ScCu₂InO₄ (space group C2/m), -3% biaxial strain parallel to (001)
functional: PET-OMAD-S (machine-learned potential)
E(ε) − E(0): 17.72 meV per atom
mean in-plane stress σ∥ (positive = tensile): -6.907 GPa

TiSe₂, sheet
functional: PET-MAD-S 1.6 (machine-learned potential)
lowest zone-centre optic mode frequency (negative when imaginary): 49.01 cm^-1

Li2CdPb (space group Fm-3m), on the lattice of Li2CdSb
functional: DFT-PBEsol
lowest zone-centre optic mode frequency (negative when imaginary): 76.12 cm^-1

half-Heusler TiCoSb (space group F4̄3m), +1.2% [110] uniaxial strain
functional: LAK
volume: 17.4 A^3/atom

Ta (space group Im3̄m)
functional: WC
elastic modulus C44: 72.30 GPa
νH: 0.358
polycrystalline longitudinal sound velocity: 4.158 km s⁻¹
speed of sound (shear waves, polycrystal): 1.956 km s⁻¹
elastic-constant Debye temperature TD: 251.1 K
experimental value: C44 81.8 GPa (single crystal, 298 K, adiabatic), Poisson's ratio 0.342 (bcc, 298 K), longitudinal speed of sound 4162 m/s (isotropic, derived from tabulated elastic moduli), transverse speed of sound 2.03 km/s, Debye temperature 256 K (polycrystal, calorimetric, T^3 term of normal-state heat capacity in 3 T)

Pb₂GaSbO₆ (space group P4/mmm), +2.25% [110] uniaxial strain
functional: SevenNet-l3i5 (machine-learned potential)
E(ε) − E(0): 4.535 meV per atom
σ (uniaxial, tension positive): 4.943 GPa

HfAu₂ (space group I4/mmm), pressurized to 4 GPa
functional: DFT (r2SCAN)
volume: 17.9 A^3/atom

Ti₂N₂O (space group Cmc2₁)
functional: MACE-MPA-0 (machine-learned potential)
remark: without LO-TO splitting
maximum zone-center phonon frequency (no LO-TO splitting): 743 cm^-1

VZr2CN2 (space group P3m1)
functional: PET-OMat-S (machine-learned potential)
enthalpy of formation: -1.28 eV atom⁻¹

awaruite (Ni₃Fe), +1% biaxial strain parallel to (001)
functional: MACE-MPA-0 (machine-learned potential)
E(ε) − E(0): 1.941 meV per atom
mean in-plane stress σ∥ (positive = tensile): 2.712 GPa

HfSn₃S₈ (space group P2/m), at the lattice parameters of HfSn₃Se₈
functional: PBE+D3(BJ)
average distance from each atom to its closest neighbor: 2.610 Å
mean distance d_avg of the 3 nearest atoms from the S site: 2.622 Å

AsCl₅ (space group P2₁/c)
functional: DFT (LDA)
remark: doubtful: it includes the strain energy of another functional's geometry
enthalpy of formation: -0.60 eV atom⁻¹

BeY₃PS₄ (space group P4̄3m)
functional: DFT-PBE
total (electronic + ionic) dielectric constant: 11.6

Na₃AuO₂ (space group R3̄c)
functional: DFT-PBE
calculated minimum vertical band gap: 2.339 eV

SnGe (space group I4̄m2), biaxially strained by +1% in the (110) plane, cell otherwise fixed
functional: DFT-PBE
DOS within ~0.2 eV of EF: 0.467 states/eV per atom
average vF: 11.92 10⁵ m/s
E(ε) − E(0): 1.742 meV per atom
mean in-plane stress σ∥ (positive = tensile): 1.253 GPa

Zn₃SeTe₂ (space group P3m1)
functional: HSE06@PBE
calculated minimum vertical band gap: 1.316 eV

B2 VMn, -2% biaxial strain parallel to (001)
functional: DFT-PBE
density of states at the Fermi level: 0.315 states/eV per atom
average vF: 5.441 10⁵ m/s
E(ε) − E(0): 17.11 meV per atom
mean in-plane stress σ∥ (positive = tensile): -11.51 GPa

VSnTe4, sheet
functional: DFT-PBEsol
remark: doubtful
DOS within ~0.2 eV of EF: 0.468 states/eV per atom

AsI₃ (space group P3̄1m)
functional: hybrid DFT (HSE06)
calculated bandgap energy: 2.52 eV
experimental value: AsI3 (R-3): band gap 2.08 eV (293 K, indirect, optical absorption)

MgHgTe2 (space group P3m1)
functional: WC
enthalpy of formation: -0.48 eV atom⁻¹

HfTiCSi (space group Pmn2₁), -2.4% biaxial strain parallel to (001)
functional: SCAN
volume: 13.5 A^3/atom

Hf4ZrN5 (space group R-3m), +2% biaxial strain in the (010) plane
functional: AM05
DOS within ~0.2 eV of EF: 0.304 states/eV per atom
E(ε) − E(0): 15.19 meV per atom
mean in-plane stress σ∥ (positive = tensile): 10.14 GPa

Sc₂CrFeO₆ (space group R3)
functional: PET-OMat-S (machine-learned potential)
remark: without LO-TO splitting
maximum zone-center phonon frequency (no LO-TO splitting): 623 cm^-1

ScVMo₂ (space group P2/m), +3% biaxial strain parallel to (010)
functional: PET-MAD-S 1.6 (machine-learned potential)
remark: without LO-TO splitting
maximum zone-center phonon frequency (no LO-TO splitting): 287 cm^-1

L12 Pd₃Au (space group Pm3̄m), biaxially strained by +2% in the (110) plane, cell otherwise fixed
functional: PET-OMAD-S (machine-learned potential)
remark: without LO-TO splitting
maximum zone-center phonon frequency (no LO-TO splitting): 193 cm^-1

HgMnS₂ (space group P3m1), at the lattice parameters of CdMnS₂
functional: DFT-PBE
total magnetic moment per atom: 1.25 μB/atom

β-InSe (space group P63/mmc)
functional: PBE+D3(BJ)
lattice parameter along the a axis: 4.020 Å
c-axis length: 16.71 Å
mass density: 5.503 g/cc
average distance from each atom to its closest neighbor: 2.655 Å
shortest Se–X distance (X in the first shell): 2.655 Å
first-shell Se bond distance (max.): 2.655 Å
experimental value: a = 4, c = 16.62 Å (powder, X-ray diffraction), density 5.55 g/cm³ (hexagonal)

NaInI2O6 (space group Pc)
functional: DFT (r2SCAN)
remark: doubtful: it includes the strain energy of another functional's geometry
enthalpy of formation: -0.59 eV atom⁻¹

HfPtSe₄ (space group P3̄m1)
functional: DFT (LDA)
DOS within ~0.2 eV of EF: 0.118 states/eV per atom

MoP (space group P6̄m2), -0.8% [0001] uniaxial strain
functional: DFT-PBEsol
lowest zone-centre optic mode frequency (negative when imaginary): 412.8 cm^-1

Hf₂Sn₂TeS₃Se₄, sheet, +2% in-plane biaxial strain
functional: DFT-PBE
E_vac − E_VBM: 5.99 eV

Mn₃GaN (space group Pm3̄m), ferromagnetic (111) planes stacked antiferromagnetically
functional: SCAN
total magnetic moment per atom: 0.00 μB/atom